β-Ge3N4 (P63/m) was studied in rev-vdW-DF2, where its volume equals 12.6 Å³ per atom.
In experiments on Cu3N (Pm-3m), the volume is 13.87 Å³/atom (diffraction). Within DFT (PBEsol), Cu3N (Pm-3m) is found to have a volume of 13.3 Å³ per atom.
As measured, Cd12Ge17B8O58 (P-4) has a volume of 11.02 Å³/atom (293 K, diffraction). Cd12Ge17B8O58 (P-4) was studied in rVV10, where its volume equals 11.6 Å³ per atom.
In experiments on BaH2 (Pnma), the volume is 18.54 Å³/atom (diffraction). BaH2 (Pnma) was studied in RPBE, where its volume equals 19.5 Å³ per atom.